Task: estimate the r2SCAN result for a Nb3P(1 1 0) slab in Pm-3n.
Answer: surface energy 1.87 J/m2

Q: What does r²SCAN+D4 give for gray As in R-3m?
A: The shear modulus is 26 GPa and the Young's modulus is 64 GPa.
In the lab, As (R-3m) shows a Young's modulus of 75.8 GPa.

Task: estimate the HSE06, on the structure from r²SCAN result for Ni3Mo2O8(TeO3) in C2/m.
Answer: electronic permittivity 4.45

Q: What does PBEsol, with independent particles give for Mg5Au4Bi in P4/mmm (gap: HSE06, wavelength: 193, period: 100, width: 30, height: 150)?
A: The film's refractive index n at 193 nm is 0.86 and the film's extinction coefficient k at 193 nm is 1.53.

Q: What does HSEsol give for Ag2CuPTe4 in I-42m?
A: The net magnetic moment is 0.00 μB/atom.

Q: What does r2SCAN give for Cu2MgSiSeS3 in Cm?
A: The lattice thermal conductivity along a at 300 K by the Boltzmann equation in r2SCAN is 5.53 W/(m K), the lattice thermal conductivity along b at 300 K by the Boltzmann equation in r2SCAN is 5.64 W/(m K), the lattice thermal conductivity along c at 300 K by the Boltzmann equation in r2SCAN is 5.23 W/(m K), the free path beyond which half of the heat is carried at 300 K by the Boltzmann equation in r2SCAN is 136.4 nm, the mean lattice thermal conductivity with one isotope of each element at 300 K by the Boltzmann equation in r2SCAN is 5.38 W/(m K) and the share of the heat-carrying phonons' scattering that is by four-phonon collisions at 300 K by the Boltzmann equation in r2SCAN is 12.5 %.

Q: What does HSE06 with spin-orbit coupling where it matters, averaged at 300 K, over all directions give for Ga2SnTe in I-42d?
A: The mean hole mass in HSE06 is 0.35 mₑ.

Task: estimate the r2SCAN result for BaSr2Ga4 in Immm.
Answer: bulk modulus 35 GPa

Task: estimate the HSE06+D3 result for K4ZnAs2 in R-3m.
Answer: volume 34.2 Å³/atom
When it is measured, the volume is 36.67 Å³/atom (293 K, diffraction).

Q: What does r2SCAN give for Ir4Cu in I4/m?
A: The formation energy is 0.05 eV/atom.

Q: What does strained cells' stresses (r²SCAN+rVV10) give for ZnIn2SnP4 in I-4 (temperature: 600, carriers: electrons, doping: 19)?
A: The longitudinal modulus, as AMSET was given it is 124 GPa.

Task: estimate the r²SCAN with the gap of HSE06, with independent particles result for Ge2ON2 in Cmc2_1.
Answer: film's extinction coefficient k at 365 nm 0.00 and film's refractive index n at 365 nm 1.99

Task: estimate the r2SCAN result for orthorhombic ruthenium diboride.
Answer: resistivity at 300 K of a square wire 8 nm wide in r2SCAN, with any correction for spin-orbit coupling 40.6 μΩ cm, Drude lifetime of the electrons at 300 K in r2SCAN, with any correction for spin-orbit coupling 13.0 fs, phonon-limited resistivity at 77 K by Ziman's formula in r2SCAN, with any correction for spin-orbit coupling 2.83 μΩ cm, plasma energy in r2SCAN, with any correction for spin-orbit coupling 3.65 eV, rise of the phonon-limited resistivity with temperature at 300 K in r2SCAN, with any correction for spin-orbit coupling 0.425 % per K and ratio of the highest to the lowest resistivity by direction in r2SCAN, with any correction for spin-orbit coupling 1.69

Q: What does r²SCAN+rVV10 give for Bi3SbSe6 in P2_1/m?
A: The volume is 29.2 Å³/atom.

Task: estimate the HSE06, on the structure from r²SCAN, of the electrons alone, at long wavelengths result for chalcopyrite lithium gallium telluride.
Answer: birefringence in HSE06 0.099 and refractive index in HSE06 2.528

Task: estimate the r²SCAN+rVV10 result for Cs2PbO2 in P-1.
Answer: density 6.04 g/cm³, energy above competing phases -15 meV/atom and cohesive energy 3.48 eV/atom